First-principles data

Cs₂PdHgCl₆ (space group I4/mmm, #139) by HSE06@PBE -> computed band gap 2.3 eV
WSiC₂ (space group R3m, #160), neutral C antisite on the W site (C_W), 28-atom cell by revPBE -> mean density of states in a window of roughly ±0.4 eV centred on E_F 0.374 states/eV per atom
shandite (Ni₃Pb₂S₂) by RPBE -> formation enthalpy -0.2 eV atom⁻¹
B1 CdO by GGA-PBE (remark: doubtful) -> mean density of states in a window of roughly ±0.4 eV centred on E_F 0.047 states/eV per atom
Sr₂FeCoO₆ (space group Fm-3m, #225), neutral vacant Sr site (Va_Sr), 40-atom cell, from the pure elements by DFT-LDA -> E_form 8.7 eV
GeBi₂Te₄ (space group R-3m, #166), two-dimensional (2D) nanosheet, 1 layer by rVV10 -> computed smallest valence-to-conduction band gap at the same k-point 1.085 eV [measured: bulk GeBi2Te4 (R-3m): band gap = 0.2 eV (0 K)]
NaLiCl2 (space group P4/mmm) by GGA-PBE -> computed smallest valence-to-conduction band gap at the same k-point 5.650 eV
MgSiTe₃ (space group R3m, #160), two-dimensional (2D) nanosheet, 2 layers by DFT-LDA (remark: doubtful) -> work function 6.1 eV
Zn2SSe (space group Cm), (010) surface, 5.8 Å film by PBE0@PBE -> electron affinity (EA) 2.8 eV
AgBiOCl₂ (space group Cmcm, #63), two-dimensional (2D) nanosheet, 2 layers by r2SCAN+rVV10 (remark: doubtful: the cells may differ in a second way, such as a distortion that only some of them made, so their differences needn't come from the stated change) -> reciprocal of the direction-averaged inverse hole effective mass 2.375 mₑ
4H-SiC by HSE -> computed smallest valence-to-conduction band gap at the same k-point 4.404 eV [measured: SiC (3C, F-43m): smallest direct gap = 6.0 eV (298 K)]
ordered SnSi₁.₅Ge₀.₅C₂(11-20) surface (space group R3m, #160), 5.1 Å film by MACE-MPA-0 (machine-learned potential) -> surface energy γ 1.1 J/m^2
L12 Fe₃Ni(111) surface, 8.3 Å film by GGA-PBE -> mean distance to the closest neighbouring atom 2.518 Å, film thickness (nucleus to nucleus) 6.235 Å, minimum nearest-neighbour distance 2.517 Å
GeAsSe (space group Pnna, #52) by DFT-LDA -> cell volume per atom 24 Å³/atom [measured: volume = 24.94 Å³/atom (diffraction)]
NiRu(101) surface (space group P4/mmm, #123), 17.0 Å film by GGA-PBE -> mean distance to the closest neighbouring atom 2.544 Å, film thickness (nucleus to nucleus) 14.78 Å, minimum nearest-neighbour distance 2.473 Å
ZrMoS₄ (space group Pmmn, #59), two-dimensional (2D) nanosheet, 1 layer by PBE+D3(BJ) -> cleaving energy 0.5 J/m^2
GeI2 (space group R-3m), sheet, 1 layer by rev-vdW-DF2 -> computed band gap 2.1 eV [measured: bulk GeI2 (P-3m1): band gap = 2.59 eV (optical measurement)]
ordered HgSe₀.₈Te₀.₂(100) surface (space group I-4m2, #119), 8.8 Å film by HSE -> valence band maximum below the vacuum level 5.6 eV
TiPt7Si8 (space group Pm), neutral Ti-on-Pt antisite (site 3 of 7), 32-atom cell by r²SCAN -> average nearest-neighbor outward relaxation at the defect site 0.002 Å, largest displacement of a host atom 0.127 Å
CsPbI₂Br perovskite (space group P4/mmm, #123) by GGA-PBE -> cell volume per atom 49 Å³/atom [measured: CsPbI2Br (P21/m): volume = 48.16 Å³/atom (295 K, diffraction)]
Ti₂NbMoN₄ (space group P3m1, #156), neutral vacant N site (Va_N) (next to 3 Nb and 3 Ti), 32-atom cell by GGA-PBEsol (remark: doubtful) -> net spin magnetic moment per cell 2.262 μ_B
Mn2SSe (space group R-3m), neutral Se-on-Mn antisite, 28-atom cell, from the pure elements by LAK (remark: doubtful: it includes the strain energy of another functional's geometry) -> E_form 6.8 eV
LaPdGa₃ (space group I-4m2, #119), neutral vacant Pd site (Va_Pd), 25-atom cell, from the pure elements by MACE-MPA-0 (machine-learned potential) -> E_form 1.7 eV
HfPtS₂Se₂ (space group Pm, #6) by HSE06@PBE -> computed largest gap near E_F 1.018 eV, computed HOMO-LUMO gap 1.018 eV
r-BN (space group R3m, #160), two-dimensional (2D) nanosheet, 4 layers by non-SCC DFTB+LJ (tight binding) -> computed band gap 3.9 eV [measured: BN (R3m): optical gap = 6.15 eV (film, 1 layer, 4 K, deep-UV reflectance contrast)]
Ag₂InSn (space group P4/mmm, #123) by WC -> mean density of states in a window of roughly ±0.4 eV centred on E_F 0.345 states/eV per atom
vacancy-ordered double perovskite Rb₂PtI₆(111) surface, 12.9 Å film by GGA-PBEsol -> surface energy γ 0.1 J/m^2
Cs₄SnTe₂S₂ (space group Cmm2, #35) by PBE+D3(BJ) (remark: doubtful: it includes the strain energy of another functional's geometry) -> formation enthalpy -0.9 eV atom⁻¹
Rb2BiAsO6 (space group Fm-3m) by r²SCAN -> mean density of states in a window of roughly ±0.4 eV centred on E_F 0.400 states/eV per atom
Ga₄P₃N (space group P-43m, #215), neutral N self-interstitial (Nᵢ), 32-atom cell, from the pure elements by PET-OMAD-S (machine-learned potential) -> E_form 1.5 eV
Nb₃S₃Te₂Se, two-dimensional (2D) nanosheet by PET-OMat-S (machine-learned potential) -> formation enthalpy -0.8 eV atom⁻¹
zincblende GaBi (space group F-43m, #216), neutral Ga antisite on the Bi site (Ga_Bi), 32-atom cell, Ga-rich by r²SCAN -> E_form 0.5 eV